First-principles data

Task: estimate the r²SCAN result for CsCl-type SiCo(110) (9.8 Å film).
Answer: density of states within about 0.2 eV of the Fermi level 0.306 states/eV per atom, spin polarisation near the Fermi level 8.46 % and largest spin moment on one atom 0.883 μB

Q: What does PBE0@PBE give for Tl$_2$CdSnTe$_4$(100) (#121) (4.3 Å film)?
A: The calculated band gap is 1.9 eV.

Task: estimate the HSE06@PBE result for KSbSe$_2$(001) (#13) (18.8 Å film).
Answer: electron affinity 3.6 eV

Q: What does GGA-PBE give for the (0001) surface of ilmenite NiTiO3 (R-3) (13.6 Å film) (remark: not the ground state)?
A: The largest spin moment on one atom is 1.517 μB.

Q: What does GGA-PBEsol give for Ti$_2$CSi(100) (#44) (5.9 Å film)?
A: The surface energy is 2.2 J/m2.

Task: estimate the PBE+D3(BJ) result for WMoS3Se (P3m1).
Answer: calculated widest gap near the Fermi level 0.745 eV and calculated gap between filled and empty levels 0.745 eV

When ScN (Fm-3m) is measured, the smallest direct gap is 2.1 eV (rock-salt).
Task: estimate the HSE06+D3(BJ) result for rock-salt ScN (Fm-3m).
Answer: calculated smallest direct gap 2.020 eV

Task: estimate the LDA result for C$_4$Si(10-11) (#166) (4.8 Å film).
Answer: work function 5.1 eV

When BaSn (Cmcm) is measured, the volume is 38.53 Å³/atom (diffraction).
Task: estimate the SevenNet-l3i5 (machine-learned potential) result for BaSn (#63).
Answer: volume 41 Å³/atom

Q: What does optB88-vdW give for a neutral vacant Ta site (VTa) in TaWSe$_4$ (#187) (24-atom cell, from the pure elements) (remark: doubtful: it includes the strain energy of another functional's geometry)?
A: The formation energy is 3.5 eV.

Experimentally, bulk GeO2 (rutile, P42/mnm) has a band gap of 4.68 eV.
Task: estimate the GGA-PBE result for the (100) surface of rutile GeO2 (P42/mnm) (11.2 Å film).
Answer: calculated band gap 1.7 eV

Q: What does GGA-PBEsol give for TiNiSi$_4$(101) (#123) (9.5 Å film)?
A: The work function is 5.0 eV.

Q: What does PBE+D3(BJ) give for HfZrN$_2$Cl$_2$ (#12)?
A: The lattice constant a is 18.47 Å, the lattice constant b is 3.585 Å, the lattice constant c is 6.210 Å, the density is 5.993 g/cm³, the mean distance to the nearest neighbour is 2.322 Å and the β of the conventional cell is 96.44 °.

Q: What does LDA give for an atomically thin sheet of FeGaCl$_6$ (#146) (1 layer) (remark: doubtful: the cells may be in different spin or electronic states, so their differences needn't come from the stated change)?
A: The largest spin moment on one atom is 3.721 μB.

Q: What does GGA-PBE give for TaWC$_2$(010) (#12) (7.8 Å film) (remark: doubtful: it includes the strain energy of another functional's geometry)?
A: The surface energy is 2.9 J/m2.

Q: What does GGA-PBEsol give for Ge$_2$STe(010) (#8) (13.9 Å film)?
A: The electron affinity is 4.1 eV.

Q: What does PBEsol+SOC give for ScZr2CN2 (P3m1)?
A: The density of states within about 0.4 eV of the Fermi level is 0.201 states/eV per atom.

Q: What does PBE+D3 give for the (001) surface of Sn2GeSi (C2/m) (22.5 Å film, hydrogen-capped) (remark: doubtful: it includes the strain energy of another functional's geometry)?
A: The surface energy relative to the bulk and H2 molecules is 0.828 J/m².

Q: What does r²SCAN give for a neutral vacant In site (VIn) (site 1 of 2) in InAlP$_2$ (#156) (32-atom cell)?
A: The largest spin moment on one atom is 0.381 μB.

Q: What does r2SCAN+D3(BJ) give for Cl substituting for O in Ba2ZrTiO6 (Fm-3m) (1 in 24)?
A: The substitution energy is 4.0 eV.

Q: What does GGA-PBE give for the (110) surface of L10 CoPt (P4/mmm) (7.6 Å film)?
A: The work function is 5.1 eV.

Q: What does revPBE+D3(BJ) give for BeZn2S2Se (Imm2) (remark: doubtful: it includes the strain energy of another functional's geometry)?
A: The formation energy is -0.8 eV/atom.

Q: What does GGA-PBE give for an atomically thin sheet of Ga$_3$Te$_2$Se?
A: The ionization energy is 5.1 eV.

Q: What does LDA give for FeB-type TiSi(010) (7.2 Å film)?
A: The mean distance to the nearest neighbour is 2.420 Å, the distance between the film's outermost nuclei is 5.595 Å and the shortest distance between two atoms is 2.338 Å.